First-principles data

1. MnCuCo4Sn2 [P4/mmm], 2 + 2 superlattice: HSE03 (remark: doubtful: it relaxed to a cell whose proportions differ from the given one's by over 8%) mean atomic volume 14.7 Å^3/atom
2. MoWIrPt$_{5}$ [Cm, monoclinic], 2:2 superlattice: PBEsol mean atomic volume 14.9 Å^3/atom
3. Eu4As2O [I4/mmm]: r2SCAN mean atomic volume 25.4 Å^3/atom; vs expt.: volume = 26.57 Å³/atom (diffraction)
4. SbInO$_{3}$ [R3c, rhombohedral]: HSE06 (remark: doubtful) mean atomic volume 15.9 Å^3/atom
5. Cu$_{2}$ScAlO$_{4}$ [R$\bar{3}$m, rhombohedral], 2:2 superlattice: r2SCAN mean atomic volume 11.4 Å^3/atom
6. delta-tungsten mononitride [P$\bar{6}$m2, hexagonal]: r2SCAN mean atomic volume 10.3 Å^3/atom; vs expt.: volume = 10.23 Å³/atom (diffraction)
7. SrCaPd$_{4}$Al$_{2}$ [Pmm2, orthorhombic], 1:1 superlattice: PBEsol mean atomic volume 20.7 Å^3/atom
8. Sr$_{2}$Pt$_{6}$BC [P4mm, tetragonal], 1:1 superlattice: r2SCAN mean atomic volume 16.4 Å^3/atom
9. Cs$_{2}$AuCuTe$_{2}$ [C2/m, monoclinic]: r2SCAN mean atomic volume 43.7 Å^3/atom
10. SrLiP [P$\bar{6}$m2, hexagonal]: r2SCAN mean atomic volume 22.5 Å^3/atom
11. Cu3Si [Pmmn]: PET-MAD-S 1.6 (machine-learned potential) mean atomic volume 11.6 Å^3/atom
12. tin dioxide [P4$_{2}$/nmc, tetragonal]: BEEF-vdW mean atomic volume 12.1 Å^3/atom; vs expt.: SnO2 (P42/mnm): volume = 11.97 Å³/atom (diffraction)
13. MgAs$_{2}$ [I4$_{1}$22, tetragonal]: LDA mean atomic volume 23.4 Å^3/atom
14. MnCo$_{3}$Ga$_{4}$ [P4/mmm, tetragonal]: BEEF-vdW mean atomic volume 12.5 Å^3/atom
15. Ca$_{2}$Co$_{2}$SnSi [P4mm, tetragonal], 1:1 superlattice: MACE-MPA-0 (machine-learned potential) mean atomic volume 20.1 Å^3/atom
16. Hf$_{2}$ZrTiN$_{2}$ [Pm, monoclinic], 1:1 superlattice: r2SCAN mean atomic volume 15.0 Å^3/atom
17. Nb$_{2}$AlGa [P2/c, monoclinic], 2:2 superlattice: PET-OMat-S (machine-learned potential) mean atomic volume 17.0 Å^3/atom
18. MoPdCoNiGe2 [P4mm], 1 + 1 superlattice: PBEsol mean atomic volume 13.4 Å^3/atom
19. In$_{2}$SeS [P4/nmm, tetragonal], 2:2 superlattice: MACE-MPA-0 (machine-learned potential) mean atomic volume 24.6 Å^3/atom
20. LiAuP$_{2}$ [Cc, monoclinic]: MACE-MPA-0 (machine-learned potential) mean atomic volume 18.2 Å^3/atom
21. FeCo$_{2}$Zn [Fm$\bar{3}$m, cubic]: r2SCAN mean atomic volume 11.4 Å^3/atom
22. CaIrPtSiGe [P2$_{1}$/m, monoclinic], 2:2 superlattice: HSE06 mean atomic volume 17.6 Å^3/atom
23. AlGaN$_{2}$ [R3m, rhombohedral], 1:1 superlattice: PBEsol mean atomic volume 10.9 Å^3/atom
24. Cu$_{3}$Ni$_{3}$Li$_{2}$ [R$\bar{3}$m, rhombohedral], 1:1 superlattice: LDA mean atomic volume 10.3 Å^3/atom